LaGeSbO6 [P312]
functional: hybrid DFT (HSE06)
theoretical least direct gap: 5.80 eV
theoretical band gap with spin-orbit coupling: 5.61 eV
density: 6.00 g/cm³
energy above competing phases: -42 meV/atom

(213̄1) hexagonal ZrRuSi surface [P6̄2m, No. 189]
functional: DFT-PBEsol
surface energy: 2.51 J/m²

(101) orthorhombic NiPdGe surface [Pnma, No. 62], non-spin-polarized
functional: DFT (r2SCAN)
surface energy: 1.44 J/m²

chalcopyrite copper gallium selenide
functional: DFT (r2SCAN)
volume: 21.8 Å³ per atom
experimental value: volume = 21.76 Å³/atom (293 K, diffraction)

SrZn3Ga [I4mm]
functional: derived from r2SCAN, and from the RPA on the lowest face (on RPBE's orbitals, with r2SCAN's relaxation)
ratio of shear modulus times atomic spacing to surface energy by the RPA: 9.1

(211) cubic Na₃Os₄O₁₂ surface [Im3̄, No. 204]
functional: r2SCAN+rVV10
surface energy: 1.46 J/m²

wurtzite-derived Mg₂SbN₃ [Cmc2₁, No. 36]
functional: hybrid DFT (HSE06)
theoretical band gap: 2.73 eV

orthorhombic NdNb₂O₆F [Imma, No. 74]
functional: G0W0 from r2SCAN, before the exciton
remark: 4f levels left out
theoretical band gap by G0W0, before the exciton: 4.15 eV

(303̄1) hexagonal NdNi₆Ge₄ surface [P6̄m2, No. 187], non-spin-polarized
functional: DFT (r2SCAN)
surface energy: 1.48 J/m²

(010) orthorhombic Co₂CuGe₂ surface [Pmma, No. 51]
functional: DFT (r2SCAN)
adsorption energy of H2O by r2SCAN: -0.55 eV
adsorption energy of NH3 by r2SCAN: -0.93 eV
adsorption energy of H2O less that of NH3 by r2SCAN: 0.376 eV

Fe13Ge2 [P-1], (100) surface
functional: DFT (r2SCAN)
surface energy: 2.11 J/m²

orthorhombic GdTe₃ (gadolinium tritelluride) [Cmcm, No. 63]
functional: r2SCAN+rVV10
barrier to sliding: 3.99 meV/Å²

tetragonal MnCo₂Ga₃ [P4/mmm, No. 123]
functional: the study of a magnetic slab (r2SCAN)
rise of the most magnetic element's moment at the face: 0.50 μB

orthorhombic Y₃SiS₂ [Immm, No. 71]
functional: DFT (r2SCAN)
bulk modulus: 84 GPa

tetragonal SmMn₂Si₂ [I4/mmm, No. 139]
functional: DFT (r2SCAN)
energy of the cheapest swap of two unlike atoms: 2.23 eV

orthorhombic MgBeSe₂ [Pna2₁, No. 33]
functional: a hybrid's calculation of manganese's light (HSE06 ΔSCF on r2SCAN+U's structure, scaled to measurement)
energy of Mn²⁺'s emission: 2.173 eV